Simulation summary

We ran PBE on CoPdSi2 (space group P4mm) (remark: doubtful) and found that its density of states within about 0.2 eV of the Fermi level is 0.466 states/eV per atom. We ran SevenNet-0 (machine-learned potential) on Zr4ZnGeC2 (space group P-6m2) (+1.2% strain applied along the [11-20] axis) and found that its volume is 17 Å³/atom. When InAlSb2 (space group P-4m2) is calculated with PBEsol, the energy relative to the Cm structure is -7.36 meV/atom. We ran GW (G₀W₀@LDA) on rhombohedral barium metatitanate and found that its calculated band gap is 4.3 eV. When BaTiO3 (P4mm) is measured, the band gap is 3.3 eV (n-type). When mohite (dicopper tin trisulfide) ((001) plane strained biaxially by +2.4%) is calculated with WC, the volume is 20 Å³/atom. Experimentally, unstrained Cu2SnS3 (Cc) has a volume of 20.11 Å³/atom (diffraction). When LaY4N5 (space group R-3m) (+2% biaxial strain parallel to (0001), zero out-of-plane strain) is calculated with PET-MAD-S 1.6 (machine-learned potential), the energy relative to the unstrained cell is 13.48 meV/atom and the mean in-plane stress, positive in tension is 6.758 GPa. We ran r²SCAN+D3(BJ) on wurtzite copper monochloride (-1.6% strain applied along the [1-100] axis) and found that its volume is 19 Å³/atom. When unstrained CuCl (P63mc) is measured, the volume is 21.25 Å³/atom (diffraction). We ran PBE on stannite copper cadmium tin sulphide (space group I-42m) and found that its volume is 22 Å³/atom. We ran PBE on HfTiTaN3 (space group P3m1) (remark: doubtful: it includes the strain energy of another functional's geometry) and found that its formation energy is -1.6 eV/atom. We ran HSEsol on RbVFeO6 (space group Imma) and found that its largest spin moment on one atom is 2.422 μB. When 10H-ZnS (space group P63mc) is calculated with r2SCAN, the hole mass (harmonic mean over directions) is 0.441 m_e. Experimentally, ZnS (wurtzite, P63mc) has a hole mass of 0.6 m_e. We ran LDA on GaB5N4As2 (space group Amm2) and found that its density of states within about 0.4 eV of the Fermi level is 0.077 states/eV per atom. We ran r2SCAN on Sn2CSi5 (space group Cmm2) (-2.25% uniaxial deformation along [010], cell otherwise fixed) and found that its energy relative to the unstrained cell is 5.812 meV/atom and its uniaxial stress, positive in tension is -4.051 GPa. We ran PBE on Ba4Hf3ZrO10S2 (space group P4mm) ((001) plane strained biaxially by +1%) and found that its calculated smallest direct gap is 2.230 eV. When ferroelectric sodium nitrite (under +3% shear between [001] and [100]) is calculated with PET-MAD-S 1.6 (machine-learned potential), the energy relative to the unstrained cell is 0.359 meV/atom and the shear stress is 0.239 GPa. We ran HSE06 on wurtzite aluminum monophosphide (space group P63mc) and found that its calculated band gap is 2.9 eV. Experimentally, AlP (F-43m) has a band gap of 2.45 eV (300 K, indirect). When SnSi3C2Ge2 (space group Cm) (+2% uniaxial deformation along [001], cell otherwise fixed) is calculated with SevenNet-l3i5 (machine-learned potential) (remark: doubtful: it relaxed to a cell whose proportions differ from the given one's by over 8%), the energy relative to the unstrained cell is 3.587 meV/atom and the uniaxial stress, positive in tension is 3.318 GPa. We ran PBE+D3(BJ) on B2NP (space group Cmm2) (at 1 GPa) and found that its calculated smallest direct gap is 0.829 eV. When RuNiSi2 (space group P21) is calculated with PBEsol, the volume is 12 Å³/atom. We ran r²SCAN+SOC on Ta2NbC3 (space group C2/m) and found that its density of states within about 0.4 eV of the Fermi level is 0.300 states/eV per atom. When CrMoO6 (space group P21/m) is calculated with rVV10, the hole mass (harmonic mean over directions) is 2.084 m_e. We ran PBEsol on MnZn3 (space group Cmmm) (remark: not the ground state) and found that its density is 7.814 g/cm³, its mean distance to the nearest neighbour is 2.653 Å, its lattice constant a is 5.310 Å, its lattice constant b is 7.427 Å, its lattice constant c is 2.706 Å and its mean distance from the Zn site to its 12 nearest neighbours is 2.662 Å. We ran BLYP on Lu2Ge2O5 (space group P-3m1) and found that its electron effective mass is 0.43 m_e. We ran TASK on ordered Sn0.5Si0.5O2 (space group P21/c) and found that its calculated band gap is 3.9 eV.